{"compound": "CaNbNO2", "space_group": "P4mm", "measured": "CaNbNO2 (alloy, Pnma): band gap 2.16 eV (diffuse reflectance)", "method": "optB86b-vdW", "computed band gap [eV]": 1.90}
{"compound": "paraelectric BaAl2O4", "system": "+3% strain applied along the [0001] axis", "method": "r²SCAN", "strain energy Es [meV atom⁻¹]": 7.803, "uniaxial tensile stress (negative in compression) [GPa]": 5.892}
{"compound": "SrCa3Zn6Ga2", "space_group": "R3m", "method": "HSE", "computed band gap [eV]": 0.00}
{"compound": "CaPt3P", "space_group": "P4mm", "method": "HSE", "enthalpy of formation [eV atom⁻¹]": -1.00}
{"compound": "rhombohedral In5N2P3", "space_group": "No. 160", "method": "r²SCAN", "calculated density [g/cc]": 5.390, "average nearest-neighbor distance [Å]": 2.339, "lattice parameter a [Å]": 3.917, "c [Å]": 48.35, "mean first-shell distance at the In site [Å]": 2.399}
{"compound": "tetragonal GaAs", "space_group": "No. 136", "measured": "GaAs (F-43m): formation enthalpy -71 kJ/mol, or -0.368 eV/atom (298 K)", "method": "r²SCAN", "enthalpy of formation [eV atom⁻¹]": -0.37}
{"compound": "trigonal ScSnIO6", "space_group": "No. 149", "system": "under biaxial strain of -1.2% in the (0001) plane", "method": "HSE", "computed band gap [eV]": 2.20}
{"compound": "cubic KPd2H", "space_group": "No. 227", "method": "PBEsol on HSE06 bands+SOC", "remark": "doubtful", "direction-averaged μe at 300 K [cm²/Vs]": 70.79}